Calculated properties

ordered Mg<sub>0.5</sub>Cd<sub>0.5</sub>S (R-3m), (11-20) surface, 15.2 Å film by PBE → surface energy 0.69 J m-2
AsI<sub>3</sub> (R-3) by PBE+D3(BJ) → atomic volume 36.2 Å³ per atom; vs experiment: volume = 40.19 Å³/atom (diffraction)